Simulation summary

| compound | space group | case | theory | remark | result | lab value |
|---|---|---|---|---|---|---|
| Mg13Cd2Zn3Ni3O21 | Cm | - | LDA+U | - | spin-spiral rotation angle per unit length (generalized Bloch theorem) 291 ° per nm | - |
| AlMnTa | Cmcm, No. 63 | - | DFT (r2SCAN) | - | V/N 14.9 Å3/atom | - |
| Al6Co7Mn | R-3, No. 148 | - | DFT (r2SCAN) | - | calculated band gap E_g 0.00 eV | - |
| Cs9(CN)2I7 | C2/m | - | SCAN | - | V/N 41.6 Å3/atom | - |
| GaCdTe2I | Cm, No. 8 | - | r2SCAN+rVV10 | - | V/N 34.3 Å3/atom | - |
| YFeSc2O6 | Ibca | - | r2SCAN+U | - | decomposition energy (negative if stable) 87 meV atom⁻¹ | - |
| La2MoO6 | Ccce | (131) surface | DFT (r2SCAN) | - | ionisation energy 6.33 eV | - |
| Ca7B2 | P31m, No. 157 | - | DFT (r2SCAN) | the magnetic order is undecided | largest local moment 0.04 μB; μ_0M 0.01 T; Fermi-level spin polarization magnitude 3 % | - |
| MnHfGe | Pnma, No. 62 | - | DFT (r2SCAN) | - | ρ 10.27 g/cm³; decomposition energy (negative if stable) 9 meV atom⁻¹; cohesive energy E_c 5.11 eV per atom; DOS(E_F) 0.26 per eV per atom | - |
| Os2SrAs2 | I4/mmm, No. 139 | - | DFT (r2SCAN) | - | calculated band gap E_g 0.00 eV | - |
| Y2CoSe2F4 | Pm | - | r2SCAN+rVV10 | - | largest local moment 2.25 μB; μ_0M 0.00 T; lowest energy among non-FM spin configurations, referenced to FM -174 meV per magnetic atom | - |
| Ga2ZnSiS6 | P2, No. 3 | spin-unpolarized | r2SCAN+rVV10 | - | V/N 20.8 Å3/atom | - |
| AlSc4FeCu2O10 | P-6m2, No. 187 | - | r2SCAN+U | - | shear modulus G 56 GPa; modulus of elasticity 153 GPa | - |
| W6Ge | P4/mmm, No. 123 | - | DFT (r2SCAN) | - | ρ 17.78 g/cm³; decomposition energy (negative if stable) 36 meV atom⁻¹; cohesive energy E_c 7.35 eV per atom; DOS(E_F) 0.34 per eV per atom | - |
| Y2Ba3P4 | R3, No. 146 | - | DFT (r2SCAN) | - | E_form -1.33 eV per atom | - |
| CaRu2Se5 | Pmmn | - | DFT (r2SCAN) | - | ρ 6.04 g/cm³; decomposition energy (negative if stable) 313 meV atom⁻¹; cohesive energy E_c 4.08 eV per atom; DOS(E_F) 0.39 per eV per atom | - |
| NiRbO2(3 3 2) slab | I-42d, No. 122 | - | DFT (r2SCAN) | may be polar | surface energy per unit area 0.67 J/m² | - |
| Co3Ta | Pmma, No. 51 | spin-unpolarized | DFT (r2SCAN) | - | ρ 12.54 g/cm³; cohesive energy E_c 5.42 eV per atom; DOS(E_F) 0.785 per eV per atom | Co3Ta (α, Cu3Au type, Pm-3m): density 12.25 g/cm³ (X-ray density, metastable phase, X-ray diffraction) |
| In2Zn2S5 | P21/c, No. 14 | spin-unpolarized | r2SCAN+rVV10 | - | V/N 22.1 Å3/atom | In2Zn2S5 (R3m): volume 22.00 Å³/atom (diffraction) |
| BeB2O4 | Pna21 | (210) surface | DFT (r2SCAN) | - | surface energy per unit area 1.20 J/m² | - |
| Mg5Se3 | I4/mmm, No. 139 | - | r2SCAN+rVV10 | - | E_form -0.95 eV per atom | - |
| NaSr3Ti2V2N8 | P4mm | double counting: fixed, bands: r2scan, kelvin: 600 | r2SCAN+DMFT at 600 K with a fixed double counting, paramagnetic | - | band gap of the paramagnetic state from DMFT 0.0 eV; DFT+DMFT mass enhancement factor 1.33; DMFT Sommerfeld coefficient per mole of formula units 4.8 mJ/(mol K²); maximum persistent local moment μ_loc (one Cartesian component, paramagnetic DMFT) 0.19 μB; maximum DMFT instantaneous local moment √⟨m_z²⟩ 1.63 μB | - |
| Ba3Sc4O9 | P-31c | (10-12) surface, another cut | DFT (r2SCAN) | - | surface energy per unit area 1.24 J/m² | - |
| Ti2MgSe4 | Fd-3m, No. 227 | - | DFT (r2SCAN) | - | compression modulus 67 GPa | - |